Simulation summary

Within HSE06 fit to orders, Monte Carlo, CrV2O3F3 (space group Pmn21) (couplings: orders-hse06, transition: Curie, tesla: 5) is found to have a TC (HSE06, energy mapping) of 136 K. Experimentally, Lu2V2O7 (Fd-3m) has a Curie temperature of 73 K (pyrochlore). Within HSE06 fit to orders, Monte Carlo, pyrochlore Lu2V2O7 (transition: Curie) is found to have a TC (HSE06, energy mapping) of 36 K. Measurements on LiFe5O8 (P4332) find a Curie temperature of 943 K. alpha-LiFe5O8 (transition: Curie) was studied in HSE06 fit to orders, Monte Carlo, where its TC (HSE06, energy mapping) equals 716 K. AlVO3 (space group R3c) was studied in HSE06 fit to orders, Monte Carlo, where its TC (HSE06, energy mapping) equals 44 K.